Computed values

1. Ca2As in No. 139: SCAN+rVV10 average volume per atom 27 Å³ per atom
2. Te2As2S in R-3m, at 2 GPa: PET-MAD-S 1.6+D3(BJ) (machine-learned potential) average volume per atom 24 Å³ per atom
3. LaPd4In2 in I4/mmm: r2SCAN meta-GGA average volume per atom 19 Å³ per atom
4. zinc gallate in No. 74: MACE-MPA-0 (machine-learned potential) average volume per atom 11 Å³ per atom
5. 2H-zinc(II) sulfide, uniaxial strain ε = +2.4% along [11-20]: MS-PBEl average volume per atom 20 Å³ per atom; vs observed: unstrained ZnS (P63mc): volume = 19.81 Å³/atom (diffraction)
6. Li2AgIn in No. 216: r2SCAN+rVV10 average volume per atom 17 Å³ per atom; vs observed: volume = 17.74 Å³/atom (diffraction)
7. Co2NiCu3Sn6 in No. 148, P = 12 GPa: PET-OMAD-S (machine-learned potential) average volume per atom 16 Å³ per atom
8. ordered In0.75Ga0.25Se0.75S0.25 in No. 8, P = 2 GPa: PET-MAD-S 1.6+D3(BJ) (machine-learned potential) average volume per atom 26 Å³ per atom
9. Ta2ZrCN2 in P3m1: OFR2 average volume per atom 11 Å³ per atom
10. B20 CoSi in P213: GFN1-xTB (tight binding) average volume per atom 11 Å³ per atom
11. CrMoAu10 in No. 12: HSE06 hybrid DFT average volume per atom 18 Å³ per atom
12. NbVS3Te in No. 156: SCAN+rVV10 average volume per atom 20 Å³ per atom